Simulation summary

[r2SCAN+rVV10] CoAu2Cu3Sn6 (P3m1), Zn substituting for Cu (next to 1 Co, 1 Cu and 6 Sn), 1 in 9 (remark: doubtful: it includes the strain energy of another functional's geometry): substitution energy = -0.01 eV
[PBEsol] Al3PAs2 (P63mc), (10-10) surface, 6.9 Å film: calculated smallest direct gap = 1.674 eV
[HLE16] monoclinic MgO4SnZn2 (Cm), neutral vacant Zn site (site 2 of 2), 32-atom cell: calculated widest gap near the Fermi level = 2.139 eV, calculated gap between filled and empty levels = 2.139 eV
[r2SCAN] tetragonal HfN3Y2 (I4/mmm), (001) facet, 14.1 Å film: mean distance to the nearest neighbour = 2.257 Å, distance between the film's outermost nuclei = 11.74 Å, shortest distance between two atoms = 2.194 Å
[PBEsol] rhombohedral Li2MgN2Zn (R3m), (11-20) facet, 3.5 Å film: surface energy = 1.05 J/m²
[PBEsol+SOC] Y2Fe3Al (P63/mmc), (10-10) surface, 4.5 Å film: net magnetic moment = 0.97 μB per atom
[r2SCAN+D3(BJ)] monoclinic MoS3SeTa (Cm), atomically thin sheet, 1 layer: formation energy = -0.98 eV per atom
[LDA+U+SOC] SrLa2, (110) film, about 8 Å thick: work function = 2.91 eV
[PBEsol] MoNbAs3 (C2/m), neutral Mo-on-Nb antisite, 30-atom cell, from the pure elements: formation energy = 0.32 eV
[r2SCAN+SOC] rhombohedral HfN2Y (R-3m), (11-20) facet, 8.2 Å film: density of states within about 0.2 eV of the Fermi level = 0.437 states/eV per atom
[BEEF-vdW] hexagonal AlCOY (P63mc), (11-20) facet, 6.9 Å film: ionization potential = 3.78 eV
[HSE06] orthorhombic CoNiSi2Ti2 (Pmc21), neutral Co-on-Ni antisite defect, 24-atom cell (remark: doubtful: the average over energy may be far from the value at the Fermi level itself, and can even change the other way): density of states within about 0.4 eV of the Fermi level = 0.494 states/eV per atom
[PBEsol+DMFT] NiPdAl2 (P21): largest lasting moment of a d shell in the paramagnet = 0.037 μB, largest instantaneous moment of a d shell = 0.949 μB, mass enhancement of the quasiparticles = 1.109
[PBEsol] orthorhombic O2V (Cmcm), (110) facet, 4.7 Å film: surface energy = 0.56 J/m²
[EV93] monoclinic S4TeZr (P2/m), atomically thin sheet, 3 layers: electron affinity = 4.33 eV
[LDA] monoclinic Mo2SSe2Te (Cm), atomically thin sheet, 2 layers (remark: doubtful): ionization potential = 5.35 eV
[HISS+SOC] monoclinic O4SrTe (P2/c): mean electron effective mass = 0.55 electron masses
[LDA] orthorhombic Al2Se2Te (Immm): volume = 23.3 Å³ per atom
[BLYP] orthorhombic Cd4HgSSe4 (Imm2) (remark: doubtful: it includes the strain energy of another functional's geometry): formation energy = -0.60 eV per atom
[r2SCAN] trigonal As3Sc10Se3 (P31m), neutral vacant Sc site (5-fold site), 48-atom cell: mean outward shift of the defect site's first shell of neighbours = 0.018 Å, largest shift of a host atom = 0.147 Å
[r2SCAN] tetragonal double perovskite O6Sr2WZn: volume = 12.5 Å³ per atom [observed: O6Sr2WZn (Fm-3m): volume = 12.59 Å³/atom (diffraction)]
[PBEsol] rhombohedral Na2O6TeTi (R-3), (11-20) facet, 8.1 Å film: electron affinity = 4.91 eV
[r2SCAN] hexagonal Al3Ge2MnY3 (P-62m): calculated band gap = 0.00 eV
[HSE06] monoclinic BiO4Ta (Cm), (010) facet, 7.9 Å film: electron affinity = 2.95 eV
[MS-B86bl] triclinic AlS10Te6Zn15 (P1): calculated widest gap near the Fermi level = 1.188 eV, calculated gap between filled and empty levels = 0.000 eV
[PBEsol] MgZnO2, (001) film, about 12 Å thick ({110} on the underlying cubic axes), with Cd for the outermost Zn: mean distance to the nearest neighbour = 2.102 Å, height between the outermost atoms = 10.88 Å, distance from a replaced site to the nearest atom of the rest of the film = 2.131 Å
[HSE06] fluorite O2Pa, (110) facet, 5.7 Å film: work function = 1.91 eV
[PET-OMat-S (machine-learned potential)] trigonal BGe2Hf6 (P31m), W on the Hf site (14-fold site), 1 in 18: substitution energy = 0.46 eV
[PBEsol] cubic Ni4SnU (F-43m), neutral vacant Sn site, 24-atom cell: density of states within about 0.4 eV of the Fermi level = 1.643 states/eV per atom, spin polarisation near the Fermi level = 9.16 %, largest spin moment on one atom = 0.178 μB
[MACE-MPA-0 (machine-learned potential)] A15 Cr3Ir, Ta on the Cr site, 1 in 24: substitution energy = -0.18 eV
[PBEsol+SOC] TaSiP, (100) film, about 8 Å thick (on the ordered crystal's own axes), with V for the outermost Ta: net magnetic moment = 0.06 μB per atom
[PBEsol] cubic AlCo2Fe (Fm-3m), Cu on the Fe site, 1 in 8: density of states within about 0.4 eV of the Fermi level = 0.519 states/eV per atom, spin polarisation near the Fermi level = -6.87 %, net spin moment of the cell = 33.89 μB, largest spin moment on one atom = 2.731 μB